Computed values

compound & symmetry & system & experiment & method & remark & result \\
\hline
Bi2Sb2Se3Te3 & Cm & - & - & DFT-PBE & - & lattice constant a 21.27 Å; lattice constant b 4.258 Å; lattice constant c 7.371 Å; density 6.418 g/cm³; mean distance to the nearest neighbour 2.935 Å; β of the conventional cell 96.79 ° \\
Sr5P3O12 & P-1 & - & - & TPSS & doubtful: it includes the strain energy of another functional's geometry & energy of formation -2.35 eV per atom \\
Pb8Se3STe4 & R-3m & - & - & r²SCAN+rVV10 & - & theoretical band gap 0.67 eV \\
CdSnO3 & Pnma & Ga substituting for Cd, 1 in 8 & - & vdW-DF2 & doubtful: it includes the strain energy of another functional's geometry & substitution energy -0.34 eV \\
Cu3TaSe3S & R3m & - & - & DFT (r2SCAN) & - & theoretical band gap 1.82 eV \\
wurtzite zinc(II) selenide & P63mc & antimony substitutional on selenium (SbSe), biaxial ε_∥ = +2% on (0001), doping level 1/18 & - & hybrid DFT (HSE06) & doubtful & net spin moment of the cell 1 μB \\
GeO2 (germanium oxide) & P63/mmc & - & GeO2 (rutile, P42/mnm): band gap 4.68 eV & HSE06@PBE & - & theoretical band gap 4.11 eV \\
InZnSiN3 & Cc & - & - & PET-OMat-S (machine-learned potential) & - & bulk modulus 157 GPa \\
BaSrTi2O6 (BST 50/50) & P4mm & iron substitutional on titanium (FeTi) (6-fold site), 1 of 6 replaced & - & r²SCAN+rVV10 & - & net spin moment of the cell 4 μB; largest spin moment on one atom 3.161 μB \\
SbSBr & Pnma & neutral Sb vacancy, 24-atom cell & undoped SbSBr (Pnma): optical gap 2.2 eV (approximate, light absorption) & PBE+D3(BJ) & - & theoretical widest gap near the Fermi level 0.828 eV; theoretical gap between filled and empty levels 0.179 eV \\
ordered Sn0.125Si0.875C & Pm & neutral interstitial lithium (Li(i)), 32-atom simulation cell, with respect to the elemental phases & - & PBE+D3 & doubtful: it includes the strain energy of another functional's geometry & defect formation energy 2.35 eV \\
PtAuSn4 & R-3m & bismuth substitutional on tin (BiSn) (10-fold site), 1 of 16 replaced & - & DFT-PBE & - & lattice constant a 4.710 Å; mean distance from the doped site to its 10 nearest neighbours 3.192 Å; change in volume per atom 1.010 % \\
Sn (elemental tin) & P63/mmc & - & Sn (I41/amd): volume 27.05 Å³/atom (diffraction) & DFT-PBE & - & volume 36.8 Å³ per atom \\
AuGe2 (311) surface & Fm-3m & 9.3 Å thick & - & DFT-PBE & - & theoretical band gap 0.00 eV \\
Cd2HgS2Se & P3m1 & - & - & DFT-PBE & - & volume 27.6 Å³ per atom \\
Al4Ga2Se3S3 & - & two-dimensional crystal & - & DFT (LDA) & doubtful & hole mass (harmonic mean over directions) 2.743 m_e \\